Simulation summary

At the DFT-PBEsol level, a V_Se^{0} center in a sheet of HfSe2 (36 atoms per supercell) shows an E_vac − EF of 4.8 eV.
According to DFT (LDA), a (110)-oriented rocksalt SeSn surface (space group Fm-3m) (d_slab = 12.6 Å) has a CBM depth below vacuum of 4.3 eV. Experimentally, SeSn (orthorhombic (GeS-type, Pnma)) has an electron affinity of 4.03 eV ((100) face, photoemission plus optical absorption).
At the DFT-PBE level, Ni (space group Fm-3m) shows a V/N of 11 Å³ per atom. When Ni (Fm-3m) is measured, the volume is 10.94 Å³/atom (diffraction).
At the DFT-PBE level, the (11-20) surface of LiGaAsI (space group R3m) (8.3 Å film) shows an ionization potential (IP) of 5.1 eV.
At the MS2 level, an Al_Si center (site 1 of 4) in Co2NiPtSi4 (space group Pm) (Al doping level: 25%) shows a near-Fermi-level density of states (DOS, window half-width ≈ 0.4 eV) of 0.334 states/eV per atom.
According to DFT-PBEsol, a neutral Al-on-Mg antisite in MgGaAlO4 (space group Imma) (28-atom cell, from the pure elements) has a formation energy E_f of 1.9 eV.
According to DFT-PBE, a (101)-oriented ThCr2Si2-type As2BaRu2 surface (space group I4/mmm) (d_slab = 7.8 Å) has an E_vac − EF of 4.2 eV.
At the PBE+D3(BJ) level, BiSbSeTe2 (space group R3m) shows a frequency of the lowest Γ-point optical mode (negative values denote imaginary frequencies) of 47.08 cm⁻¹.
At the PBEsol+D3 level, a (100)-oriented BiCuOSe surface (space group P4/nmm) (d_slab = 5.9 Å) (remark: doubtful: it includes the strain energy of another functional's geometry) shows a γ_surf of 1.1 J m⁻².
According to DFT-PBEsol, the (100) surface of HfZrTi2N2 (space group Cmmm) (10.4 Å film) has an E_vac − EF of 3.6 eV.
According to DFT-PBEsol, LuScS2 (space group P4/mmm) (remark: doubtful: it includes the strain energy of another functional's geometry) has a ΔE_mix vs. Fm-3m ScS and Fm-3m LuS of 6.472 meV/atom.
At the BLYP level, a (11-20)-oriented Pb3S2Se surface (space group P-3m1) (d_slab = 4.2 Å) (remark: doubtful: it includes the strain energy of another functional's geometry) shows a γ_surf of 0.0 J m⁻².
At the DFT-PBEsol level, a (001)-oriented Al9Rh2 surface (space group P21/c) (d_slab = 4.3 Å) shows an E_vac − EF of 4.5 eV.
According to DFT (LDA), a (100)-oriented Ge2HfSc2Sr surface (space group I4mm) (d_slab = 8.5 Å) has a calculated VBM–CBM gap of 0.0 eV.
According to DFT-PBEsol, W substituting for Ta in TaNb4N5 (space group P-6m2) (1 in 4) has a near-Fermi-level density of states (DOS, window half-width ≈ 0.4 eV) of 0.096 states/eV per atom.
According to rev-vdW-DF2, Na4H3F (space group Pm-3m) has a formation energy from the elements of -0.8 eV/atom.